DFT results

Within SevenNet-l3i5 (machine-learned potential), L12 Pd3Ti (+1% isotropic strain within the (001) plane) is found to have a volume per atom of 15 Å^3/atom. When unstrained Pd3Ti (Pm-3m) is measured, the volume is 13.94 Å³/atom (diffraction).
Be2CdSSe2 in Cmc21 (on the lattice of Be2ZnSSe2) was studied in HSE, where its mean nearest-neighbour distance equals 2.167 Å and its average of the 4 shortest interatomic distances from the Cd site equals 2.536 Å.
Within Hartree-Fock, MgCN2 in R-3m (-2% isotropic strain within the (0001) plane) is found to have a calculated direct band gap of 13.10 eV.
beta-WO3 in Pbcn (at 9 GPa) was studied in HSE, where its frequency of the lowest Γ-point optical mode (negative values denote imaginary frequencies) equals -83.56 cm^-1.
InBiSb2Se6 in Imm2 was studied in WC (remark: doubtful), where its DOS near E_F (about ±0.2 eV) equals 0.415 states/eV per atom.
the yttrium scandium vanadium oxide YScV2O8 in I-4 was studied in OFR2, where its average electron effective mass equals 2.19 mₑ.
Ba2HoSbO6 in Fm-3m was studied in OFR2 (remark: not the ground state), where its highest spin moment of any atom equals 3.805 μB.
Within r2SCAN+SOC, intermetallic Ru7Rh2 in P-31m is found to have a volume per atom of 14 Å^3/atom.
Within PET-OMat-S (machine-learned potential), intermetallic Nb2V2Au3 in P3m1 (remark: not the ground state) is found to have a volume per atom of 17 Å^3/atom.
TiCuAl in Imma was studied in optB86b-vdW, where its DOS near E_F (about ±0.2 eV) equals 0.826 states/eV per atom, its degree of spin polarisation around E_F equals -17.81 % and its highest spin moment of any atom equals 0.708 μB.
δ-Al3Pd2 in P-3m1 was studied in optB88-vdW, where its volume per atom equals 16 Å^3/atom.
intermetallic NbCu2 in P6/mmm was studied in MACE-MPA-0 (machine-learned potential), where its E_f equals 0.0 eV/atom.
Within GGA-PBEsol, PbSi4C4Sn in P3m1 (constrained to the GeSi4C4Sn lattice) is found to have a frequency of the lowest Γ-point optical mode (negative values denote imaginary frequencies) of -39.90 cm^-1.
intermetallic ZrIr2In in I4/mmm was studied in r²SCAN, where its E_f equals -0.7 eV/atom.
Within GGA-PBEsol, AlB2-type ZrB2 in P6/mmm (+6.75% shear deformation between [11-20] and [1-100]) is found to have a DOS near E_F (about ±0.2 eV) of 0.099 states/eV per atom, an energy difference ΔE with respect to the unstrained lattice of 38.51 meV/atom and a shearing stress (τ) of 17.97 GPa.
the sodium zinc antimonide NaZnSb in P63/mmc was studied in RS-DDH+SOC, where its calculated E_gap equals 1.1 eV.
Within GGA-PBEsol, the cesium strontium magnesium sulfide Cs2SrMg2S4 in C2/m (+0.8% isotropic strain within the (001) plane) is found to have a volume per atom of 29 Å^3/atom.
the aluminum hafnium oxide Al2HfO5 in C2/c was studied in PBE0+SOC, where its calculated E_gap equals 6.5 eV.
Within r2SCAN+D3(BJ), Sc2Lu2S4BrCl3 in Fmm2 is found to have an average nearest-neighbor distance around Cl (CN = 2) of 2.538 Å.
intermetallic Sr2Rh3Zn in R-3m was studied in PBEsol+DMFT, where its largest lasting magnetic moment of any d shell in the paramagnetic regime equals 0.118 μB, its maximum instantaneous local moment of a d shell equals 1.072 μB and its QP mass enhancement equals 1.223.
the rubidium potassium sodium bromide RbK2NaBr4 in P2/m was studied in r²SCAN (remark: without LO-TO splitting), where its highest optical phonon frequency at Γ equals 148 cm^-1.
Within BEEF-vdW, the iron cobalt silicide Fe2CoSi in F-43m (constrained to the Fe2CoGe lattice) is found to have a DOS near E_F (about ±0.2 eV) of 0.547 states/eV per atom, an average band velocity magnitude at E_F of 3.459 10⁵ m/s, a degree of spin polarisation around E_F of 10.26 % and a highest spin moment of any atom of 2.693 μB.
Within HISS, Zr2SiGeO8 in I-4m2 is found to have a frequency of the lowest Γ-point optical mode (negative values denote imaginary frequencies) of 137.3 cm^-1.
intermetallic AgCu8 in I4/mmm (+1.6% isotropic strain within the (001) plane) was studied in BEEF-vdW, where its mean in-plane normal stress in the tension-positive convention equals 1.422 GPa.
HgZn5S4Te2 in R3 (+3% shear strain between [11-20] and [0001]) was studied in Stillinger-Weber (force field) (remark: without LO-TO splitting), where its highest optical phonon frequency at Γ equals 432 cm^-1.
intermetallic NbCr7 in I4/mmm was studied in GGA-PBEsol, where its stiffness matrix element C33 equals 469.5 GPa, its stiffness matrix element C44 equals 82.30 GPa, its ν_VRH equals 0.317, its v_L (polycrystal) equals 7.141 km/s, its v_t (polycrystal) equals 3.699 km/s and its Debye temperature from elastic constants equals 539.0 K.
Within GGA-PBEsol, the strontium magnesium titanium nitride SrMgTi2N4 in P4mm is found to have an E_f of -1.3 eV/atom.
Within r²SCAN, intermetallic Hf4Ru in I4/m (at 6 GPa) (remark: without LO-TO splitting) is found to have a highest optical phonon frequency at Γ of 178 cm^-1.
Within PBE0, Ga5Al2P3Sb4 in R3m (at 4.5 GPa) is found to have a volume per atom of 24 Å^3/atom.
Within LDA, NaGeP in R3m is found to have an E_f of -0.3 eV/atom.
Within PET-OMat-S (machine-learned potential), PbSnZnBeSb4 in I-4 is found to have an incompressibility of 42 GPa.
tetragonal perovskite NbSrO3 in I4/mcm was studied in MACE-MPA-0 (machine-learned potential), where its E_f equals -2.9 eV/atom.